Simulation summary

When MgRh5 [R32] (+2.4% biaxial strain in the (0001) plane) is calculated with PET-OMat-S (machine-learned potential), the volume is 14.8 A^3/atom.

When rhombohedral Mo₃NbTa [No. 160] is calculated with HSE, the electronic density of states near the Fermi level (within about 0.2 eV) is 0.432 states/eV per atom.

We ran GGA-PBEsol on orthorhombic SnTi₅ [No. 65] (remark: without LO-TO splitting) and found that its highest Γ-point phonon frequency is 279 1/cm.

When tetragonal Ag₃SbTe₄ [No. 121] is calculated with GGA-PBEsol, the volume is 32.0 A^3/atom.

We ran LDA on rhombohedral InAg₂ [No. 160] and found that its volume is 17.9 A^3/atom.

We ran GGA-PBEsol on orthorhombic ordered Mg₀.₅Cd₀.₅O [No. 59] and found that its electron band mass is 0.22 m₀.

When Cu6TeSe6 [R-3m] is calculated with HSE, the electronic density of states near the Fermi level (within about 0.4 eV) is 0.314 states/eV per atom.

Experiment gives PbO2 (Pbcn) a volume of 13.49 Å³/atom (diffraction). We ran HSE12+SOC on α-PbO₂ and found that its volume is 13.3 A^3/atom.

We ran GGA-PBEsol on Cs2SiCl6 [Fm-3m] (remark: doubtful) and found that its directional harmonic mean hole mass ⟨1/m_h*⟩⁻¹ is 2.037 m₀.

We ran AM05 on tetragonal Au₄Ti [No. 87] and found that its electronic density of states near the Fermi level (within about 0.2 eV) is 0.693 states/eV per atom.

We ran WC on tetragonal Nb₂Ti [No. 139] and found that its theoretical energy gap is 0.00 eV.

When tetragonal Ag₄Mg₂Sr [No. 139] is calculated with vdW-DF2, the formation enthalpy is -0.34 eV/atom.

In the lab, unstrained TiO (Fm-3m) shows a volume of 9.11 Å³/atom (diffraction). When hexagonal TiO [No. 189] (biaxial ε_∥ = +3%, (0001) plane) is calculated with HSE12, the volume is 10.5 A^3/atom.

We ran r²SCAN on LaZrN2I [P21/m] (at 2 GPa) and found that its lowest optical phonon frequency at Γ (imaginary shown as negative) is 53.66 1/cm.

We ran HSE on orthorhombic ordered AlP₀.₆As₀.₄ [No. 44] (at 2 GPa) and found that its volume is 20.9 A^3/atom.

When SrTi2C2 [I4/mmm] is calculated with r²SCAN, the lowest optical phonon frequency at Γ (imaginary shown as negative) is 25.40 1/cm.

When tetragonal ordered Mg₀.₅Zn₀.₅O [No. 129] ((001)-plane biaxial strain: -3%, cell clamped out of plane) is calculated with PET-OMat-S (machine-learned potential), the strain energy E_s is 22.35 meV per atom and the average in-plane normal stress (+ tensile, − compressive) is -13.14 GPa.

When tetragonal Co₂ZrLa [No. 123] is calculated with GGA-PBEsol, the theoretical energy gap is 0.00 eV.

We ran HSE on tetragonal ordered Cd₀.₈Zn₀.₂S₀.₈Te₀.₂ [No. 119] and found that its theoretical energy gap is 1.29 eV.

We ran GGA-PBEsol on cubic PbSe₂ [No. 205] and found that its theoretical energy gap is 0.28 eV.

We ran HSE on tetragonal Al₃Pt₂Ru₂Ti [No. 99] and found that its electronic density of states near the Fermi level (within about 0.2 eV) is 0.210 states/eV per atom.

We ran GGA-PBEsol on triclinic NaGe₂H₃O₅ [No. 1] and found that its lowest optical phonon frequency at Γ (imaginary shown as negative) is 39.09 1/cm, its relative permittivity ε_r (electronic contribution, averaged over directions) is 2.910 and its polarization-averaged long-wavelength refractive index is 1.706.

We ran GGA-PBEsol on YInAl2N4 [I-4] and found that its second-order elastic constant C33 is 165.1 GPa, its second-order elastic constant C44 is 97.34 GPa, its ν_VRH is 0.337, its polycrystalline longitudinal sound velocity is 6.864 km s⁻¹, its polycrystalline shear wave velocity is 3.406 km s⁻¹ and its Debye temperature from elastic wave velocities is 482.0 K.

We ran r²SCAN on hexagonal SnInHf₄N₂ [No. 187] and found that its electronic density of states near the Fermi level (within about 0.2 eV) is 0.374 states/eV per atom.